First-principles data

Task: estimate the r2SCAN result for CuMnReTa₄W [Pmm2].
Answer: volume 15.6 Å³/atom

Task: estimate the PET-OMat-S (machine-learned potential) result for sodium lithium rhodium oxide (Na₂Li₂RhO₄) [C2/m].
Answer: volume 11.4 Å³/atom

Task: estimate the MACE-MPA-0 (machine-learned potential) result for the Pt-Fe compound Pt₃Fe₄ [I4/mmm].
Answer: volume 13.8 Å³/atom

Task: estimate the SevenNet-l3i5 (machine-learned potential) result for As₃Na₂Pb₄Rb₂Sb [Cm] (+1% isotropic strain within the (001) plane).
Answer: volume 35.3 Å³/atom

Task: estimate the EAM (force field) result for the Cu-Al compound Cu₂Al₅ [R3̄m] (+0.8% isotropic strain within the (0001) plane).
Answer: volume 15.5 Å³/atom

Q: What does mBEEF give for L12 Pd₃Ti [Pm3̄m]?
A: The volume is 14.6 Å³/atom.
When Pd3Ti (Pm-3m) is measured, the volume is 13.94 Å³/atom (diffraction).

Q: What does LDA give for SSe₂ [P2₁] (remark: doubtful: it relaxed to a cell whose proportions differ from the given one's by over 8%)?
A: The volume is 22.6 Å³/atom.

Task: estimate the MACE-MPA-0 (machine-learned potential) result for calcium uranium cadmium oxide (Ca₂UCdO₆) [Fm3̄m].
Answer: volume 15.6 Å³/atom

Task: estimate the PBEsol result for strontium manganese nitride (SrMn₂N₃) [Cmcm] (-1.5% isotropic strain within the (010) plane).
Answer: volume 13.2 Å³/atom

Task: estimate the PBEsol result for the Mo-Co-Pt compound MoCo₂Pt [P4/mmm].
Answer: volume 12.4 Å³/atom

Q: What does SevenNet-l3i5 (machine-learned potential) give for Ga8Pb [I4/mmm]?
A: The volume is 20.7 Å³/atom.

Task: estimate the r2SCAN result for BCo₆GeSi [P6̄] (FM) (remark: doubtful).
Answer: volume 10.4 Å³/atom

Q: What does PET-OMat-S (machine-learned potential) give for the W-Ru compound W₆Ru₇ [R3̄m]?
A: The volume is 15.1 Å³/atom.

Task: estimate the r2SCAN+D3(BJ) result for tantalum sulfide (TaS₂) [R3̄m] (-2% uniaxial strain parallel to [0001]).
Answer: volume 19.2 Å³/atom
In the lab, unstrained TaS2 (Fmm2) shows a volume of 35.06 Å³/atom (diffraction).

Task: estimate the r2SCAN result for BaMoSe4 [I41/a].
Answer: volume 32.5 Å³/atom

Task: estimate the r2SCAN result for strontium lead oxide (Sr₃PbO₄) [Pm3̄m].
Answer: volume 17.3 Å³/atom

Q: What does vdW-DF3-opt2 give for rock-salt CdTe [Fm3̄m] (-0.75% isotropic strain within the (111) plane)?
A: The volume is 27.5 Å³/atom.
Experiment gives unstrained CdTe (F-43m) a volume of 34.01 Å³/atom (diffraction).

Q: What does HSE06 give for the Au-Al-Ga compound Au₄AlGa [Pmc2₁]?
A: The volume is 16.8 Å³/atom.

Q: What does r2SCAN give for AsCdP [C2]?
A: The volume is 21.5 Å³/atom.

Task: estimate the PBEsol result for tantalum iridium arsenide (Ta₄Ir₅As₅) [I4̄].
Answer: volume 18.8 Å³/atom

Q: What does HSE06+D3 give for CClN [I4mm]?
A: The volume is 24.7 Å³/atom.
When CClN (Pmmn) is measured, the volume is 21.63 Å³/atom (diffraction).

Q: What does CHGNet 0.3.0 (machine-learned potential) give for CeCoGeH [P4/nmm] (-2.4% isotropic strain within the (110) plane) (remark: doubtful: it relaxed to a cell whose proportions differ from the given one's by over 8%)?
A: The volume is 14.2 Å³/atom.
Experiment gives unstrained CeCoGeH (P4/nmm) a volume of 15.78 Å³/atom (diffraction).

Task: estimate the PBEsol result for V4SiSe8 [F-43m].
Answer: volume 19.1 Å³/atom

Q: What does PET-OMAD-S (machine-learned potential) give for Mg₄PbS₃Se₂ [I4mm]?
A: The volume is 21.4 Å³/atom.